Simulation summary

Crystal; Symmetry; System; Theory; Remark; Calculated energy band gap [eV]; expt.
orthorhombic Al₃B₄Sb₅As₂; Imm2, no. 44; -; r2SCAN meta-GGA; -; 0.00; -
tetragonal Cr₂B; -; at 4.5 GPa; HSE06 hybrid DFT; -; 0.00; Cr2B (tetragonal, I4/mcm) at ambient pressure: band gap 0 eV (metallic, no gap)
monoclinic C₄H₁₀Se; P2₁, no. 4; at 1 GPa; HSE06+D3(BJ); -; 4.61; -
tetragonal InAgAuCo; I4̄m2, no. 119; at 1.5 GPa; GGA-PBEsol; -; 0.00; -
tetragonal CuTiHf; P4/nmm, no. 129; -; HSE06 hybrid DFT; -; 0.00; -
tetragonal Cu₂BaS₂; I4/mmm, no. 139; -; PBE0; -; 1.63; Cu2BaS2 (α, Pnma): band gap 2.3 eV
BN; F-43m; -; GW (G0W0 from PBE); -; 6.12; band gap 6.5 eV (cubic, 300 K)
tetragonal Zn₂SSe; I4₁/amd, no. 141; -; GGA-PBEsol; -; 0.00; -
orthorhombic Ti₂ZrCr₂CN₄; Imm2, no. 44; -; HSE06 hybrid DFT; -; 0.00; -
monoclinic Ga₄AgCuPt₂; Pm, no. 6; -; r2SCAN meta-GGA; -; 0.00; -
cubic VCsN₂; Fd3̄m, no. 227; -0.5% uniaxial strain parallel to [110]; r2SCAN meta-GGA; -; 0.76; -
monoclinic MgAg₂SiSeTe₃; Cm, no. 8; -; revPBE0; -; 2.10; -
rhombohedral Al₂MgGeO₆; R3, no. 146; using the MgAl₂SnO₆ cell parameters; GGA-PBEsol; -; 3.65; -
monoclinic Sn₂InAu₆; C2/m, no. 12; under +1.5% shear between [100] and [010]; BEEF-vdW; -; 0.00; -
trigonal Ga₈N₃Sb₅; P3m1, no. 156; -; r2SCAN meta-GGA; -; 0.00; -
Ta3Ti2W3; Immm; -1.6% uniaxial strain along [001]; GGA-PBEsol; -; 0.00; -
hexagonal TiSe₂; P6₃mc, no. 186; under biaxial strain of -2% in the (0001) plane; r2SCAN+D3(BJ); -; 0.00; unstrained TiSe2 (1T, normal state (1x1x1), P-3m1): band gap 0.07 eV (300 K, earlier equilibrium experiments)
tetragonal Bi₂O₂Se; I4/mmm, no. 139; [100] axis strained by +1.5%, remaining dimensions unchanged; r2SCAN0; -; 1.89; -
orthorhombic SnZrTe₄; Imm2, no. 44; -; HSE12s; -; 0.00; -
hexagonal GaInO₃; P6₃/mmc, no. 194; under +2.25% shear between [112̄0] and [0001]; HSE06 hybrid DFT; doubtful: the result may have an error that comes from the set-up or the analysis; 3.26; unstrained GaInO3 (β-Ga2O3 type, C2/m): band gap 3.3 eV (approximate)
monoclinic Ge₃Si; P2₁/m, no. 11; under biaxial strain of -2% in the (001) plane; LDA+SOC; -; 0.00; -
hexagonal CrZr₆Sb₂; P6̄2m, no. 189; -1% uniaxial strain parallel to [11̄00]; DFT-LDA; -; 0.00; -
triclinic C₈H₆F₃NO; P1̄, no. 2; at 4.5 GPa; evGW@r2SCAN; -; 6.01; -
trigonal InWO₄; P3̄m1, no. 164; under biaxial strain of -2% in the (101̄0) plane; mBEEF; -; 4.07; -